Calculated properties

PBE+D3 gives a (0001)-oriented surface of tripotassium phosphide (K$_{3}$P) in P6$_{3}$/mmc (5.1 Å film) a CBM depth below vacuum of 1.8 eV.

DFT-LDA gives a nanosheet of 1T-chromium ditelluride (1 layer) a net spin moment of 0.8 μB per atom.

revPBE gives SnGeO$_{4}$ (010) in P2$_{1}$/c (9.3 Å film) an ionization potential (IP) of 7.7 eV.

DFT (PBEsol) gives the (001) surface of C54 TiSi2 in Fddd (4.2 Å film) a surface energy of 2.1 J/m².

DFT (PBEsol) predicts that Cl incorporated on the C sublattice in Zr$_{2}$CN in R$\bar{3}$m (1 in 8) has a N(E) within ~0.4 eV of E$_{F}$ of 0.276 states/eV per atom.

DFT (r2SCAN) predicts that HfO2 in P42/nmc has a volume per atom of 11 Å³ per atom. In experiments on HfO2 (P21/c), the volume is 11.53 Å³/atom (diffraction).

PBE0 predicts that CuAu-ordered GaAlN$_{2}$ in P$\bar{4}$m2 has a calculated widest DOS gap near the Fermi level E$_{F}$ of 4.904 eV and a calculated energy gap between occupied and unoccupied states of 4.904 eV.

MACE-MPA-0 (machine-learned potential) gives Sn$_{3}$Ge$_{4}$C$_{3}$ in Cm a formation enthalpy of 0.6 eV atom⁻¹.

PBE+D3 gives Al$_{5}$PAs$_{4}$ (11$\bar{2}$0) in R3m (6.0 Å film) (remark: doubtful: it includes the strain energy of another functional's geometry) a surface energy of 1.0 J/m².

PBE+D3(BJ) predicts that Ge incorporated on the Al sublattice in Al$_{2}$SbAs in P$\bar{4}$m2 (1 in 16) has a substitution energy of 1.3 eV.

DFT (PBE) predicts that fergusonite yttrium orthoniobate (010) in C2/c (16.4 Å film) (remark: doubtful: it includes the strain energy of another functional's geometry) has a surface energy of 1.2 J/m².

DFT (PBE) gives Al incorporated on the Si sublattice (site 6 of 6) in Si$_{6}$CGe$_{5}$ in P3m1 (1 in 18) (remark: doubtful: it includes the strain energy of another functional's geometry) a substitution energy of 0.4 eV.

PET-OMat-S (machine-learned potential) gives a (11$\bar{2}$0)-oriented surface of magnesium germanium nitride (MgGeN$_{2}$) in P3m1 (6.5 Å film) a surface energy of 1.1 J/m².

DFT (PBEsol) gives IrCS$_{4}$ in P2$_{1}$/c an a-axis lattice constant of 6.939 Å, a lattice parameter b of 5.672 Å, a c lattice constant of 5.708 Å, a calculated density of 5.234 g cm⁻³, a nearest-neighbor distance averaged over all atoms of 1.893 Å and a conventional unit cell angle β of 110.1 deg.

DFT (PBEsol) predicts that the (110) surface of FeNiB in Fmmm (5.3 Å film) has a surface energy of 2.8 J/m².

DFT (PBEsol) gives a neutral Sb-on-Na antisite in NaSbSeTe in R3m (28-atom cell, from the pure elements) a formation energy of 2.3 eV.

optB88-vdW gives a slab model of the (110) surface of scandium monosulphide (ScS) (about 11 Å thick, with In for the outermost Sc) a N(E) within ~0.2 eV of E$_{F}$ of 0.346 states/eV per atom.

DFT (r2SCAN) predicts that neutral C at an interstitial site in fluorite-type lutetium dihydride in Fm$\bar{3}$m (24-atom cell) has a greatest distance moved by any host atom of 0.160 Å.

DFT (PBE) predicts that the (001) surface of MnAu2 in I4/mmm (13.0 Å film) (remark: doubtful: it includes the strain energy of another functional's geometry) has a surface energy of 1.2 J/m².

HSE06+D3(BJ) gives 3R-copper indium oxide (11$\bar{2}$0) (8.4 Å film) an ionization potential (IP) of 5.2 eV.

DFT (PBEsol) gives K4AgAuSbAs in Cm a directionally averaged hole effective mass (harmonic mean) of 1.384 m₀, a modulus of rigidity (Hill average) of 9.99 GPa, a polycrystalline Young's modulus (Hill) of 25.88 GPa, a maximum zone-centre vibrational frequency of the computational cell of 214.5 cm-1 and a K$_{4}$AgAuSb$_{2}$–K$_{4}$AgAuAs$_{2}$ mixing energy (C2/m endmembers as reference) of 2.943 meV per atom.

DFT (r2SCAN) predicts that Bi substituting for Pb in PbSnSSe in R3m (1 in 7) (remark: doubtful: it includes the strain energy of another functional's geometry) has a substitution energy of 1.3 eV.

DFT-LDA gives wurtzite gallium monophosphide (11$\bar{2}$0) (7.7 Å film) an ionization potential (IP) of 5.7 eV. When GaP (F-43m) is measured, the ionisation energy is 6.01 eV.

DFT (PBEsol) gives a (001)-oriented surface of palladium monosilicide (PdSi) in P2$_{1}$3 (4.8 Å film) a nearest-neighbor distance averaged over all atoms of 2.460 Å, a slab thickness between the outermost nuclei of 3.000 Å and a shortest interatomic distance d$_{min}$ of 2.436 Å.

DFT (r2SCAN) gives S substituting for F in elpasolite Cs2NaYF6 in Fm-3m (16.7% S) a net magnetic moment of the simulation cell (spin only) of 1 μB and a largest on-site spin moment of 0.551 μB.

DFT-LDA gives YCl in R-3m a volume per atom of 25 Å³ per atom.

DFT (PBEsol) predicts that the (010) surface of FeB-type HfSi in Pnma (7.5 Å film) has a calculated electronic band gap of 0.0 eV.

HSE06@PBE gives GaAl$_{2}$SbAs$_{2}$ (100) in I$\bar{4}$m2 (4.2 Å film) an ionization potential (IP) of 5.4 eV.

DFT (PBE) gives W$_{2}$MoSi$_{6}$ in C2/m a volume per atom of 14 Å³ per atom.

DFT (r2SCAN) predicts that Y$_{2}$GaAlN$_{4}$ (010) in Cm (5.2 Å film) has a CBM depth below vacuum of 2.3 eV.

PET-OMAD-S (machine-learned potential) gives Ba$_{3}$SrBi$_{2}$ (100) in Immm (5.3 Å film) a surface energy of 0.2 J/m².

rVV10 predicts that Al$_{5}$GaAs$_{3}$I$_{3}$ in Cm has a formation enthalpy of -0.3 eV atom⁻¹.